Simulation summary

| Crystal | Symmetry | System | lab value | Theory | Result |
|---|---|---|---|---|---|
| γ-LiAlO₂ | - | neutral Al vacancy (VAl), 32-atom cell | - | BLYP | cell spin magnetic moment 3 μB; largest atomic spin magnetic moment 0.611 μB |
| Al₃GaO₆ | Cm, monoclinic | - | Al3GaO6 (alloy, R-3c): band gap = 7.88 eV (film, XPS energy-loss onset) | HSE06@PBE | calculated band-gap energy 5.6 eV |